[DFT (PBEsol)] GaAlPSb [Pmm2, #25], under biaxial strain of +1% in the (010) plane (remark: doubtful: the gap is so narrow that the bands may be crossed or inverted): calculated energy band gap = 0.1 eV
[PET-OMAD-S (machine-learned potential)] In3Al2BN6 [P3m1, #156]: heat of formation = -0.4 eV atom⁻¹
[DFT (PBE)] wurtzite ZnSe [P63mc]: cell volume per atom = 24 Å3/atom; vs lab value: volume = 22.39 Å³/atom (diffraction)
[DFT (PBE)] CaMn2PAs [P3m1]: a-axis lattice constant = 4.083 Å, lattice parameter c = 6.853 Å, theoretical density = 4.294 g/cc, distance from P to its farthest first-shell neighbor = 2.470 Å
[DFT (PBE)] Ge3Si3N8 [Pm, #6], under biaxial strain of +0.8% in the (001) plane: ΔE vs. the undeformed cell = 1.685 meV/atom, ⟨σ_∥⟩ (tension positive) = 3.031 GPa
[r2SCAN meta-GGA] silver cobalt oxide [R-3m, #166] (remark: without LO-TO splitting): highest Γ-point phonon frequency = 665 cm^-1
[LAK] L10 MnPd, +3.6% [100]/[001] shear strain (remark: doubtful: the run may have ended in a false, metastable or unconverged electronic or spin state): electronic DOS in a window of about ±0.4 eV centered on the Fermi energy = 0.322 states/eV per atom
[PET-OMAD-S (machine-learned potential)] SrAg2Al2 [I4/mmm]: cell volume per atom = 22 Å3/atom
[DFT (PBEsol)] CuPt-ordered GaAlAs2 [R3m, #160]: cell volume per atom = 23 Å3/atom
[r2SCAN+rVV10] Mg2CuGeO4 [Cm, #8], ε = +1.5% along [001], all other strain components zero: electronic DOS in a window of about ±0.2 eV centered on the Fermi energy = 0.327 states/eV per atom
[DFT (PBEsol)] RuCo4Cu [C2/m, #12]: calculated energy band gap = 0.0 eV
[PW91] HfCu [Cm, #8] (remark: doubtful: it includes the strain energy of another functional's geometry): heat of formation = -0.1 eV atom⁻¹
[r2SCAN meta-GGA] cubic Laves phase YIr2, under biaxial strain of -1% in the (001) plane: electronic DOS in a window of about ±0.2 eV centered on the Fermi energy = 0.558 states/eV per atom, ΔE vs. the undeformed cell = 3.489 meV/atom, ⟨σ_∥⟩ (tension positive) = -3.115 GPa
[optB88-vdW] Hf2Mo2Se5Te3 [P3m1, #156] (remark: doubtful: it includes the strain energy of another functional's geometry): heat of formation = -0.6 eV atom⁻¹
[r2SCAN meta-GGA] potassium tantalate [Amm2, #38]: heat of formation = -2.9 eV atom⁻¹; vs lab value: KTaO3 (perovskite, Pm-3m): formation enthalpy = -1408 kJ/mol (powder, calorimetry)
[DFT (PBEsol)] Y3Sc2GaN6 [P2/m, #10]: cell volume per atom = 13 Å3/atom
[r2SCAN meta-GGA] Ba2HgH6 [I4/mmm, #139]: reciprocal of the direction-averaged inverse hole effective mass = 0.273 mₑ
[PET-OMat-S (machine-learned potential)] HfTaNb2N4 [P2/m, #10]: bulk modulus K = 287 GPa
[DFT (PBE)] TiWO4 [Cmmm]: electronic DOS in a window of about ±0.2 eV centered on the Fermi energy = 0.624 states/eV per atom, Hill shear modulus = 110.0 GPa, polycrystalline Young's modulus (Hill) = 285.4 GPa, Poisson's ratio (Hill) = 0.297, polycrystalline longitudinal sound velocity = 7.171 km s⁻¹, transverse wave speed c_T in a polycrystalline solid = 3.853 km s⁻¹
[DFT (PBEsol)] Ag2AlGaS4 [I-4, #82]: Debye temperature Θ_D from the average sound velocity = 269.9 K
[PBE+D3(BJ)] β-GaS [P63/mmc], -1.5% biaxial strain in the (0001) plane: relative change in the (0001) interplanar spacing = 0.696 %
[DFT-LDA] KLaO2 [R-3m, #166], under biaxial strain of +3.6% in the (10-10) plane, other dimensions fixed: ΔE vs. the undeformed cell = 22.47 meV/atom, ⟨σ_∥⟩ (tension positive) = 5.438 GPa
[DFT (PBEsol)] RuSi2 [Fm-3m, #225]: theoretical density = 5.822 g/cc, mean nearest-neighbour (NN) spacing = 2.442 Å, a-axis lattice constant = 5.640 Å, average nearest-neighbor distance at the 8-coordinate Ru site = 2.442 Å
[r2SCAN+rVV10] CdZnO2 [P4/mmm, #123]: theoretical density = 7.373 g/cc, mean nearest-neighbour (NN) spacing = 2.096 Å, a-axis lattice constant = 3.929 Å, lattice parameter c = 3.060 Å, average nearest-neighbor distance at the 4-coordinate Cd site = 2.490 Å